Simulation summary

crystal  symmetry  system  functional  remark  result  experiment
Ag6BiSbSe6  R3  +3% shear strain between [11-20] and [1-100]  HSE06@PBE  -  calculated minimum direct band gap 1.931 eV  -
monoclinic In$_{2}$GaSb$_{3}$  Pm, No. 6  -3% strain applied along the [001] axis  GGA-PBE  -  strain-induced change in total energy 6.218 meV atom⁻¹; uniaxial stress (tension positive) -1.797 GPa  -
alpha-Sn2P2O7  P21/c  -1% biaxial strain in the (001) plane  MACE-MPA-0 (machine-learned potential)  -  strain-induced change in total energy 0.654 meV atom⁻¹; direction-averaged in-plane stress σ$_{ip}$ (positive for tension) -0.643 GPa  -
tetragonal SnCuO$_{2}$  P4mm, No. 99  -  PBE+D3(BJ)  -  D(E) averaged from about 0.2 eV below to about 0.2 eV above E$_{F}$ 0.432 states/eV per atom; Fermi velocity averaged over the Fermi surface 3.308 10⁵ m/s; G$_{VRH}$ 15.81 GPa; Hill Young's modulus E$_{H}$ 41.68 GPa; C11 140.4 GPa; C12 86.93 GPa  -
hexagonal ordered Hf$_{0.5}$Zr$_{0.5}$N  P-6m2, No. 187  ε$_{biax}$ = -3.6% in the (0001) plane  LDA+SOC  -  D(E) averaged from about 0.2 eV below to about 0.2 eV above E$_{F}$ 0.290 states/eV per atom  -
tetragonal ZnGa$_{2}$Se$_{4}$  I-4, No. 82  at the lattice parameters of ZnIn$_{2}$Se$_{4}$  GGA-PBE  -  calculated minimum direct band gap 1.015 eV  unstrained ZnGa2Se4 (defect chalcopyrite, I-4): band gap = 2.2 eV (298 K, approximate)
rhombohedral NaSn$_{2}$As$_{2}$  R-3m, No. 166  at a pressure of 3 GPa  GGA-PBEsol  -  D(E) averaged from about 0.2 eV below to about 0.2 eV above E$_{F}$ 0.313 states/eV per atom  -
orthorhombic MgCdSSe  Pmm2, No. 25  -  PET-OMat-S (machine-learned potential)  -  heat of formation -0.98 eV atom⁻¹  -
orthorhombic ordered Si$_{0.5}$Ge$_{0.5}$  Imm2, No. 44  ε$_{biax}$ = -2.25% in the (100) plane  GGA-PBEsol  -  lowest zone-centre optic mode frequency (negative when imaginary) 91.85 cm-1  -
rhombohedral LaAlO$_{3}$  R-3c, No. 167  -  GGA-PBEsol  -  heat of formation -3.45 eV atom⁻¹  formation enthalpy = -3588 kJ/mol for La2Al2O6 (298 K)
CuAu-ordered In$_{0.5}$Ga$_{0.5}$Sb  P-4m2, No. 115  -  GGA-PBE  -  incompressibility 40 GPa  -
tetragonal ordered Mg$_{0.5}$Zn$_{0.5}$Cu$_{3}$  P4/mmm, No. 123  +1.6% (110) biaxial strain, out-of-plane dimension fixed  CHGNet 0.3.0 (machine-learned potential)  -  strain-induced change in total energy 4.597 meV atom⁻¹; direction-averaged in-plane stress σ$_{ip}$ (positive for tension) 3.253 GPa  -
tetragonal Sr$_{2}$AlBiO$_{6}$  P4/mmm, No. 123  at the lattice parameters of Sr$_{2}$AlTaO$_{6}$  GGA-PBEsol  -  D(E) averaged from about 0.2 eV below to about 0.2 eV above E$_{F}$ 0.030 states/eV per atom  -
tetragonal La$_{2}$Sb  I4/mmm, No. 139  ε$_{biax}$ = +1% in the (001) plane  PET-OMat-S (machine-learned potential)  -  volume per atom 33.4 Å^3/atom  unstrained La2Sb (I4/mmm): volume = 32.32 Å³/atom (diffraction)
orthorhombic Ta$_{2}$O$_{5}$  Pmm2, No. 25  -  GGA-PBEsol  -  length of lattice vector a 3.827 Å; b 7.306 Å; length of lattice vector c 6.183 Å; theoretical density 8.489 g cm⁻³; average distance from each atom to its closest neighbor 1.930 Å; min. O–1NN distance 1.915 Å  Ta2O5 (β (orthorhombic)): density = 8.18 g/cm³ (296 K)
tetragonal InScAl$_{2}$O$_{6}$  I-42m, No. 121  -  GGA-PBEsol  -  directionally averaged hole effective mass (harmonic mean) 0.957 m_0  -
monoclinic SnSi$_{2}$O$_{6}$  C2, No. 5  at a pressure of 4 GPa  PBE0@PBE  -  calculated energy band gap 6.11 eV  -
hexagonal Ta$_{4}$VN$_{5}$  P-6m2, No. 187  -  SCAN  -  D(E) averaged from about 0.2 eV below to about 0.2 eV above E$_{F}$ 0.051 states/eV per atom  -
rhombohedral Fe$_{2}$O$_{3}$  R-3c, No. 167  ε$_{biax}$ = +1.5% in the (10-10) plane  WC  -  D(E) averaged from about 0.2 eV below to about 0.2 eV above E$_{F}$ 0.674 states/eV per atom; spin polarization near E$_{F}$ -98.38 %; largest single-site spin moment (m$_{max}$) 0.909 Bohr magnetons  unstrained Fe2O3 (α, R-3c): ordered moment = 4.9 μB (for Fe, 4.2 K)
Zr6BiSb  P-6m2  -  PET-OMat-S (machine-learned potential)  -  volume per atom 22.6 Å^3/atom  -
orthorhombic Ti$_{2}$HfCN$_{2}$  Imm2, No. 44  -1% strain applied along the [100] axis  GGA-PBEsol  -  longest Ti–neighbour distance in the first coordination sphere 2.204 Å; mean transverse normal strain 0.227 %  -
ScInN2  C2/m  -  GGA-PBE  -  conduction-band effective mass 0.45 m_0  -
orthorhombic ordered Sn$_{0.4}$Si$_{0.1}$Ge$_{0.5}$  Imm2, No. 44  +1.5% strain applied along the [010] axis  r²SCAN  -  length of lattice vector a 4.239 Å; b 4.314 Å; length of lattice vector c 30.05 Å; theoretical density 5.234 g cm⁻³; average distance from each atom to its closest neighbor 2.575 Å; min. Sn–1NN distance 2.603 Å  -
Ga3AlB2N6  Amm2  -  LDA  doubtful  directionally averaged hole effective mass (harmonic mean) 0.594 m_0  -